compound  symmetry  system  theory  remark  calculated energy band gap [eV]  lab value
HfMoSeTe3  P3m1  -  GGA-PBE  -  0.00  -
HO2Y  Pmn21  -  GLLB-SC  -  8.51  -
HgBe2SeTe2  I-4m2  -  WC  -  0.85  -
ordered Si0.5Ge0.5  Cc  -  GFN1-xTB (tight binding)  -  0.32  Si0.5Ge0.5 (alloy, amorphous): optical gap 1.45 eV (film, hydrogenated a-Si,Ge:H, about 50 at.% Ge, glow discharge, Tauc plot)
SiCO4  Cmmm  at 10 GPa  HSE06@PBE  -  4.10  -
IrAl3 intermetallic  P-6m2  -  LAK  -  0.00  -
Ba2HfZrO6 (barium hafnium zirconium oxide)  P4/mmm  uniaxially strained by -1% along [110]  GGA-PBEsol  -  3.28  -
ordered Mo0.75W0.25Se2  Pmm2  ε_biax = +1.5% in the (010) plane  r²SCAN+rVV10  -  0.81  -
Ga4N3P  P-43m  -  HSE  -  0.72  -
Al4AsB4N7  Pmm2  -  r²SCAN+D3(BJ)  -  1.58  -
SrTiO3  Amm2  +0.8% uniaxial strain along [100]  HSE  doubtful: the cell may not be fully relaxed  3.37  unstrained SrTiO3 (Pm-3m): band gap 3.2 eV (298 K)
W3MoS2Se6  Pm  +1.5% uniaxial strain along [010]  GFN1-xTB (tight binding)  -  1.25  -
hcp elemental cadmium  -  -4.5% equibiaxial strain in (0001), other strain components zero  GGA-PBEsol  -  0.00  unstrained Cd (P63/mmc): band gap 0 eV (a metal, no gap)
manganous sulfide  R-3m  ε_biax = -1.2% in the (0001) plane  PBE+U  -  2.00  -
ScAl5N6 (scandium aluminum nitride)  C2/m  uniaxially strained by -2% along [010]  GGA-PBEsol  -  2.42  -
GeN4Si2  Cc  -3% equibiaxial strain in (001), other strain components zero  HSE06@PBE  -  5.23  -